We ran r²SCAN on BaPt4Ag [F-43m] and found that its formation energy is -0.44 eV per atom.
We ran r²SCAN on Cu2HgTiS4 [I-42m] (+2.25% [100] uniaxial strain, lateral dimensions fixed) (remark: doubtful) and found that its hole mass (harmonic mean over directions) is 1.094 m_e.
We ran r2SCAN+rVV10 on Lu2Co3NiSi4 [Ibam] (Ibam order with 25% unlike pairs) (remark: doubtful: it includes the strain energy of another functional's geometry) and found that its formation energy is -0.80 eV per atom.
When A15 V3Sb is calculated with LDA (remark: doubtful: the average over energy may be far from the value at the Fermi level itself, and can even change the other way), the density of states within about 0.2 eV of the Fermi level is 0.661 states/eV per atom.
When Ba2Cd2Sb2O [I4/mmm] (cell parameters taken from Ba2Sr2Sb2O) is calculated with revTPSS, the calculated band gap is 0.00 eV.
When In4Ga2P5As [P3m1] (+3% uniaxial strain along [1-100]) is calculated with PET-MAD-S 1.6 (machine-learned potential), the energy relative to the unstrained cell is 5.831 meV/atom and the uniaxial stress, positive in tension is 2.619 GPa.
When Lu2C2N4O [C2/c] (biaxial ε∥ = -0.5%, (001) plane) is calculated with r²SCAN, the volume is 11.2 Å³ per atom.
When Mn2CuPb [F-43m] is calculated with r²SCAN, the formation energy is 0.18 eV per atom.
When CsHgGaF6 [P312] ([11-20]–[1-100] shear strain: +4.5%) is calculated with HSE06, the calculated band gap is 5.16 eV.
When LaTaN2O [P4mm] is calculated with HSE06, the lattice constant a is 4.052 Å, the lattice constant c is 4.121 Å, the density is 8.928 g/cm³ and the mean distance to the nearest neighbour is 2.080 Å.
We ran PBEsol on Ba2HfGeO6 [P4/mmm] (ε_[100] = -2%, uniaxial) and found that its energy relative to the unstrained cell is 4.708 meV/atom and its uniaxial stress, positive in tension is -5.880 GPa.
When Cr3Sn [Pm-3n] is calculated with PET-OMat-S (machine-learned potential), the bulk modulus is 210 GPa.
When LaRh2O6 [P-31m] ((10-10)-plane biaxial strain: +2.4%, cell clamped out of plane) is calculated with PBEsol, the magnetic moment is 0.31 μB per atom.
We ran vdW-DF-cx on TiNbN2 [P4/mmm] (+0.8% biaxial strain in the (001) plane) (remark: doubtful) and found that its energy relative to the unstrained cell is 2.614 meV/atom.
We ran r²SCAN on TaAs2BiO10 [Fmm2] (at 8 GPa) and found that its volume is 11.2 Å³ per atom.
We ran r²SCAN on Nb3B4 [Immm] (biaxial ε∥ = +2%, (100) plane) and found that its volume is 10.8 Å³ per atom. Experimentally, unstrained Nb3B4 (Immm) has a volume of 10.97 Å³/atom (diffraction).
We ran WC on ZrAu4 [I4/m] and found that its calculated band gap is 0.00 eV.
We ran PET-OMat-S (machine-learned potential) on FeRh4AgGa2 [P4/mmm] (remark: without LO-TO splitting) and found that its highest zone-center phonon is 243 cm⁻¹.
We ran AK13 on MoSe2 [P-6m2] (under 2 GPa) (remark: doubtful) and found that its electron effective mass is 0.77 electron masses. When MoSe2 (P63/mmc) is measured, the electron mass is 0.8 m_e (monolayer).
When MnFe5PtCo [Amm2] is calculated with r²SCAN, the magnetic moment is 2.41 μB per atom.
We ran vdW-DF3-opt1 on Mg6SnSiNF [F-43m] and found that its volume is 16.4 Å³ per atom.
We ran r²SCAN on La4RhAg3 [Pmm2] (remark: doubtful) and found that its shortest distance from La to its first shell of neighbours is 2.615 Å.
We ran LDA on WFeIr2 [P4/mmm] (cell parameters taken from NbFeIr2) and found that its magnetic moment is 0.00 μB per atom.
When Ca3Mg2Li2P4 [P-3m1] is calculated with PBEsol, the formation energy is -1.01 eV per atom.
When MoMn2Al5 [I4/mmm] is calculated with optB86b-vdW, the density of states within about 0.2 eV of the Fermi level is 0.597 states/eV per atom, the spin polarisation near the Fermi level is 0.42 % and the largest spin moment on one atom is 2.208 μB.
We ran sX-LDA on Ca2VO4 [Pbam] (spins ferromagnetic) and found that its calculated band gap is 3.76 eV.
We ran WC on RbCoGaF6 [P312] and found that its magnetic moment is 0.33 μB per atom.
When C10HgMn2O10 [P-1] is calculated with rVV10 (remark: without LO-TO splitting), the highest zone-center phonon is 2047 cm⁻¹.
When Ba2OsCoO6 [Fm-3m] is calculated with WC (remark: not the ground state), the density of states within about 0.2 eV of the Fermi level is 0.835 states/eV per atom, the spin polarisation near the Fermi level is 21.04 % and the largest spin moment on one atom is 2.555 μB.
We ran rVV10 on ZrTi4Te10 [P-3m1] (remark: without LO-TO splitting) and found that its highest zone-center phonon is 256 cm⁻¹.
When Ga2Al4P5As [Cm] (biaxial ε∥ = +2%, (001) plane) is calculated with r²SCAN, the hole mass (harmonic mean over directions) is 0.318 m_e, the energy relative to the unstrained cell is 8.011 meV/atom and the mean in-plane stress, positive in tension is 3.077 GPa.
We ran HSE06 on Ta3Ti2W3 [Immm] (ε_[001] = -0.8%, uniaxial) and found that its calculated band gap is 0.00 eV.